DFT results

Q: What does PET-OMat-S (machine-learned potential) give for In₂AsSb (#115)?
A: The Hill shear modulus is 20.96 GPa, the Hill Young's modulus EH is 54.26 GPa, the elastic stiffness constant C11 is 77.59 GPa, the elastic stiffness constant C12 is 20.69 GPa, the elastic stiffness constant C13 is 34.50 GPa and the elastic stiffness constant C33 is 60.73 GPa.

Task: estimate the SevenNet-l3i5 (machine-learned potential) result for Th₅Sb₃ (#193).
Answer: Hill shear modulus 21.40 GPa, Hill Young's modulus EH 58.43 GPa, elastic stiffness constant C11 121.9 GPa, elastic stiffness constant C12 70.82 GPa, elastic stiffness constant C13 41.01 GPa and elastic stiffness constant C33 108.2 GPa

Task: estimate the MACE-MPA-0 (machine-learned potential) result for CoPtNi₆ (#123).
Answer: Hill shear modulus 100.1 GPa, Hill Young's modulus EH 261.0 GPa, elastic stiffness constant C11 309.5 GPa, elastic stiffness constant C12 180.0 GPa, elastic stiffness constant C13 176.6 GPa and elastic stiffness constant C33 309.7 GPa

Q: What does EAM (force field) give for PdAg₃ (#187)?
A: The Hill shear modulus is 34.99 GPa, the Hill Young's modulus EH is 95.12 GPa, the elastic stiffness constant C11 is 170.1 GPa, the elastic stiffness constant C12 is 99.35 GPa, the elastic stiffness constant C13 is 71.98 GPa and the elastic stiffness constant C33 is 188.3 GPa.

Task: estimate the MACE-MPA-0 (machine-learned potential) result for Fe₆Zn₂BN (#123).
Answer: Hill shear modulus 81.70 GPa, Hill Young's modulus EH 215.0 GPa, elastic stiffness constant C11 336.2 GPa, elastic stiffness constant C12 118.7 GPa, elastic stiffness constant C13 129.5 GPa and elastic stiffness constant C33 320.6 GPa

Task: estimate the DFT-PBE result for Cu₂ScGaO₄ (#164).
Answer: Hill shear modulus 48.71 GPa, Hill Young's modulus EH 130.8 GPa, elastic stiffness constant C11 198.6 GPa, elastic stiffness constant C12 73.41 GPa and elastic stiffness constant C13 93.41 GPa

Q: What does SevenNet-0 (machine-learned potential) give for Cs2Ge2Cl3Br3 (Cm)?
A: The Hill shear modulus is 2.68 GPa, the Hill Young's modulus EH is 7.16 GPa, the Poisson's ratio (Voigt–Reuss–Hill average) is 0.335, the longitudinal sound velocity vl (polycrystalline) is 1.796 km/s, the shear sound speed (polycrystalline) is 0.895 km/s and the Debye temperature (elastic) is 89.26 K.

Q: What does SevenNet-l3i5+D3(BJ) (machine-learned potential) give for Sc₃In₂AlN₆ (#8)?
A: The Hill shear modulus is 103.7 GPa and the Hill Young's modulus EH is 265.3 GPa.

Q: What does PET-OMat-S (machine-learned potential) give for TaRuCo₂ (#123)?
A: The Hill shear modulus is 118.6 GPa, the Hill Young's modulus EH is 304.6 GPa, the elastic stiffness constant C11 is 336.6 GPa, the elastic stiffness constant C12 is 218.4 GPa, the elastic stiffness constant C13 is 169.3 GPa and the elastic stiffness constant C33 is 340.7 GPa.

Task: estimate the SevenNet-0 (machine-learned potential) result for Ca2TiNbO6 (P4/mmm).
Answer: Hill shear modulus 71.18 GPa, Hill Young's modulus EH 187.6 GPa, elastic stiffness constant C11 262.0 GPa, elastic stiffness constant C12 150.5 GPa, elastic stiffness constant C13 102.0 GPa and elastic stiffness constant C33 313.6 GPa

Task: estimate the MACE-MPA-0 (machine-learned potential) result for AgBi₂ (#11).
Answer: Hill shear modulus 9.38 GPa, Hill Young's modulus EH 26.34 GPa, highest zone-center phonon frequency of the computed cell 101.0 cm^-1, Poisson's ratio (Voigt–Reuss–Hill average) 0.404, longitudinal sound velocity vl (polycrystalline) 2.426 km/s and shear sound speed (polycrystalline) 0.975 km/s

Task: estimate the DFT (LDA) result for rutile-type silica.
Answer: Hill shear modulus 219.9 GPa, Hill Young's modulus EH 534.4 GPa, elastic stiffness constant C11 450.7 GPa, elastic stiffness constant C12 225.9 GPa and elastic stiffness constant C13 192.1 GPa
As measured, SiO2 (P42/mnm) has a shear modulus of 220 GPa (ultrasonic sound velocities), a Young's modulus of 536.2 GPa (stishovite), a C11 of 453 GPa (stishovite (rutile structure), 298 K), a C12 of 211 GPa (stishovite (rutile structure), 298 K) and a C13 of 204 GPa (stishovite, Brillouin scattering).

Task: estimate the PET-MAD-S 1.6 (machine-learned potential) result for HfZrNbN₃ (#156).
Answer: Hill shear modulus 114.9 GPa, Hill Young's modulus EH 293.9 GPa, elastic stiffness constant C11 363.4 GPa, elastic stiffness constant C12 128.1 GPa, elastic stiffness constant C13 169.6 GPa and elastic stiffness constant C33 335.4 GPa

Q: What does MACE-MPA-0 (machine-learned potential) give for Mg₂Cd₂SiGeO₈ (#44)?
A: The Hill shear modulus is 67.38 GPa and the Hill Young's modulus EH is 176.8 GPa.

Q: What does PET-OMat-S (machine-learned potential) give for ZrHfN2 (P4/mmm)?
A: The Hill shear modulus is 131.7 GPa, the Hill Young's modulus EH is 335.4 GPa, the elastic stiffness constant C11 is 413.2 GPa, the elastic stiffness constant C12 is 208.7 GPa, the elastic stiffness constant C13 is 118.7 GPa and the elastic stiffness constant C33 is 503.5 GPa.

Task: estimate the SevenNet-0 (machine-learned potential) result for InAlO₃ (#74).
Answer: Hill shear modulus 87.50 GPa and Hill Young's modulus EH 225.4 GPa

Task: estimate the DFT-PBE result for LiCaGaAs₂ (#156) (remark: doubtful).
Answer: Hill shear modulus 28.77 GPa, Hill Young's modulus EH 70.76 GPa, elastic stiffness constant C11 86.86 GPa, elastic stiffness constant C12 28.31 GPa, elastic stiffness constant C13 23.83 GPa and elastic stiffness constant C33 70.20 GPa

Q: What does MACE-MPA-0+D3(BJ) (machine-learned potential) give for Cd₃MgS₂Se₂ (#35)?
A: The Hill shear modulus is 12.58 GPa, the Hill Young's modulus EH is 34.85 GPa, the Poisson's ratio (Voigt–Reuss–Hill average) is 0.385, the longitudinal sound velocity vl (polycrystalline) is 3.820 km/s, the shear sound speed (polycrystalline) is 1.653 km/s and the Debye temperature (elastic) is 187.0 K.

Q: What does PET-MAD-S 1.6 (machine-learned potential) give for MgCd₄S₅ (#82)?
A: The Hill shear modulus is 15.98 GPa, the Hill Young's modulus EH is 44.07 GPa, the elastic stiffness constant C11 is 77.34 GPa, the elastic stiffness constant C12 is 48.80 GPa, the elastic stiffness constant C13 is 55.04 GPa and the elastic stiffness constant C33 is 72.01 GPa.

Task: estimate the MACE-MPA-0 (machine-learned potential) result for GeSnS₄ (#82).
Answer: Hill shear modulus 11.04 GPa, Hill Young's modulus EH 27.39 GPa, elastic stiffness constant C11 31.50 GPa, elastic stiffness constant C12 1.32 GPa, elastic stiffness constant C13 17.79 GPa and elastic stiffness constant C33 33.98 GPa

Task: estimate the SevenNet-l3i5+D3(BJ) (machine-learned potential) result for Al2SeS (R3m).
Answer: Hill shear modulus 11.05 GPa, Hill Young's modulus EH 29.13 GPa, elastic stiffness constant C11 97.81 GPa, elastic stiffness constant C12 33.35 GPa, elastic stiffness constant C13 3.42 GPa and elastic stiffness constant C33 25.93 GPa

Task: estimate the DFT-r2SCAN result for TlI (Fm-3m).
Answer: Hill shear modulus 6.33 GPa, Hill Young's modulus EH 16.78 GPa, elastic stiffness constant C11 39.93 GPa, elastic stiffness constant C12 4.14 GPa and elastic stiffness constant C44 2.59 GPa

Q: What does PET-OMat-S (machine-learned potential) give for HfNbMo₂C₂ (#156)?
A: The Hill shear modulus is 89.48 GPa, the Hill Young's modulus EH is 235.5 GPa, the elastic stiffness constant C11 is 381.7 GPa, the elastic stiffness constant C12 is 118.6 GPa, the elastic stiffness constant C13 is 137.7 GPa and the elastic stiffness constant C33 is 365.4 GPa.

Q: What does MACE-MPA-0+D3(BJ) (machine-learned potential) give for LaYAl2O6 (P-3m1)?
A: The Hill shear modulus is 50.69 GPa, the Hill Young's modulus EH is 137.0 GPa, the elastic stiffness constant C11 is 169.7 GPa, the elastic stiffness constant C12 is 129.4 GPa, the elastic stiffness constant C13 is 138.2 GPa and the elastic stiffness constant C33 is 279.8 GPa.